Calculated properties

[r2SCAN] AlSeI (space group #31): E_form = -0.91 eV/atom
[PBE] Ti3B2S2 (space group #187): mean atomic volume = 12.0 Å³/atom
[r2SCAN] CsInO2 (space group #15): net spin moment = 0.00 μB per atom
[rev-vdW-DF2] monoclinic InSe: density = 6.02 g cm⁻³, energy relative to competing phases = 5 meV/atom [observed: InSe (phase not stated): density = 5.55 g/cm³]
[r2SCAN+rVV10] Rb2NaGdCl6 (space group #225): K0 = 24 GPa
[r2SCAN] UNi3Al2 (space group #191): density = 8.72 g cm⁻³, energy relative to competing phases = 114 meV/atom, atomisation energy per atom = 4.87 eV/atom, DOS at EF = 0.76 per eV per atom
[r2SCAN+rVV10] RaBe2SeBr4 (space group #113): E_form = -1.52 eV/atom
[r2SCAN] spinel MnSc2Se4: mean atomic volume = 24.6 Å³/atom
[r2SCAN+U] NaMnO2 (space group #141): shear modulus = 67.6 GPa, Young's modulus (Y) = 171 GPa
[r2SCAN] NaCuO2 (space group #12): mean atomic volume = 11.4 Å³/atom [observed: volume = 11.45 Å³/atom (diffraction)]
[r2SCAN] Au6In2Ga (space group P-62m): K0 = 97 GPa
[HSEsol] Cu2CdSiSe4 (space group #121): E_form = -0.53 eV/atom
[r2SCAN] L10 PdZn (space group #123): E_form = -0.60 eV/atom
[r2SCAN] NiMnVO4 (space group Imma): maximum magnetic moment on an individual atom = 3.82 Bohr magnetons, μ_0M_s = 0.63 T, energy change from FM to the most stable non-FM ordering = -19.7 meV per magnetic atom
[a Pourbaix diagram (r2SCAN+rVV10, with tabulated energies of ions and oxides)] YCuOSe (space group #166): max. dissolved or volatilized atom fraction (O and H not counted, pH 7, E = −0.7 to 0.7 V) = 67 %, PBR based on oxygen-containing solid products at the largest decomposition driving force (pH 7, −0.7 to 0.7 V) = 0.3, worst-case Pourbaix instability (pH = 7, E = −0.7 to 0.7 V) = 0.39 eV/atom
[PBE] Rb4Li2Gd3H11 (space group #107): density = 3.42 g cm⁻³, energy relative to competing phases = 54 meV/atom, atomisation energy per atom = 2.50 eV/atom, DOS at EF = 0.24 per eV per atom
[DD-r2SCANH] BeP2O6 (space group P6/mcc): calculated bandgap = 11.50 eV
[r2SCAN0] cubic BaF2: E_form = -4.28 eV/atom [observed: formation enthalpy = -1207.1 kJ/mol (298 K)]
[r2SCAN+rVV10] Mn2PtVO6 (space group #146): E_form = -1.80 eV/atom
[HSE06+D3] LaCI (space group #12): density = 5.74 g cm⁻³
[r2SCAN+U] NaLaNiRuO6 (space group #7) (remark: the magnetic order is undecided): maximum magnetic moment on an individual atom = 1.65 Bohr magnetons, μ_0M_s = 0.00 T, magnitude of the spin polarization at the Fermi level = 100 %, energy change from FM to the most stable non-FM ordering = -1 meV per magnetic atom
[r2SCAN] SrPdSb (space group #62): E_form = -0.99 eV/atom
[HSE06] CsSbSe3 (space group #2): calculated Eg^dir = 1.66 eV
[r2SCAN+U] Rb4ScCr2F12 (space group #8): E_form = -3.30 eV/atom
[HSE06] SrSnSe2 (space group #11): calculated Eg^dir = 0.51 eV
[r2SCAN+D4] PtCOCl2 (space group #84): mean atomic volume = 21.6 Å³/atom [observed: volume = 22.04 Å³/atom (diffraction)]
[r2SCAN] MgMn2S3 (space group #193): E_form = -1.26 eV/atom
[r2SCAN] YIrSi3 (space group #107): mean atomic volume = 17.0 Å³/atom
[r2SCAN] ordered GeSe0.5S1.5 (space group #17): net spin moment = 0.00 μB per atom
[r2SCAN+D4] C2H4O3Se (space group #2): density = 2.53 g cm⁻³, energy relative to competing phases = 405 meV/atom
[r2SCAN] SrCdSbF (space group P4/nmm): mean atomic volume = 23.7 Å³/atom
[r2SCAN] Ta3Co2SiC (space group #227): calculated bandgap = 0.00 eV